Simulation summary

| Compound | Symmetry | Method | Cell volume per atom [Å3/atom] | measured |
|---|---|---|---|---|
| Ca2PuO4 | Pbam | DFT (r2SCAN) | 14.3 | - |
| BaZnF4 | Pnma | DFT (r2SCAN) | 14.8 | BaZnF4 (Cmc21): volume 14.85 Å³/atom (295 K, diffraction) |
| La3RhIn3Pb2 | P-62m | DFT (r2SCAN) | 27.7 | - |
| Li2SrThCl8 | P2/m | r²SCAN+rVV10 | 27.0 | - |
| Na2MoCl6 | R-3 | r²SCAN+U+rVV10 | 24.4 | - |
| Hf4CuGa | P4/mcc | DFT (r2SCAN) | 19.1 | - |
| Tl2Cr2TeSe6 | C2/m | r²SCAN+rVV10 | 26.1 | - |
| ScPt7Si2 | I4/mmm | DFT (r2SCAN) | 15.6 | - |
| TiNi4Au | F-43m | DFT (r2SCAN) | 12.2 | - |
| Ba2Pt4Ge3As | P-4m2 | DFT (r2SCAN) | 21.0 | - |
| Fr2CaBr2Cl2 | I4/mmm | r²SCAN+rVV10 | 37.8 | - |
| Ti2NiPtCu2Al2 | P-4m2 | DFT (r2SCAN) | 13.6 | - |
| CaIr2Ga5 | Immm | DFT (r2SCAN) | 17.9 | - |
| Y2RuZn4 | P4/nmm | DFT (r2SCAN) | 18.0 | - |
| CsCuMn2Cl8 | P-3 | r²SCAN+U+rVV10 | 25.3 | - |
| Rh3PdGe2 | Pmc2_1 | DFT (r2SCAN) | 14.2 | - |
| Rb4Zn2SnGe | Amm2 | DFT (r2SCAN) | 37.1 | - |
| Ca3Ga4Al7 | C2/m | DFT (r2SCAN) | 19.5 | - |
| ZnIrAsO6 | P-31c | DFT (r2SCAN) | 10.5 | - |
| Ca4IrBi | C2/c | DFT (r2SCAN) | 30.8 | - |
| BaAg2SnGe | I4mm | DFT (r2SCAN) | 25.0 | - |
| filled skutterudite BaRu4As12 | - | DFT (r2SCAN) | 18.6 | - |
| Mg2Pd2Si3 | C2/m | DFT (r2SCAN) | 15.9 | - |
| Ca5Ni2 | C2/c | DFT (r2SCAN) | 28.7 | - |
| RaBi2Nb2O9 | Fmm2 | DFT (r2SCAN) | 14.6 | - |
| BiGa2AlO6 | C2/c | DFT (r2SCAN) | 13.5 | - |
| Ni15In4Si | P4/mmm | DFT (r2SCAN) | 12.2 | - |
| Zr3Pd2N | Cmmm | DFT (r2SCAN) | 16.6 | - |
| Yb5Mn2O12 | C2/m | r²SCAN+U | 12.0 | - |
| Ca5Ru2N6 | C2/c | DFT (r2SCAN) | 15.2 | - |
| AgPtCl6 | C2/c | r²SCAN+rVV10 | 23.9 | - |
| KMnHP3O10 | P-1 | r²SCAN+U | 13.2 | - |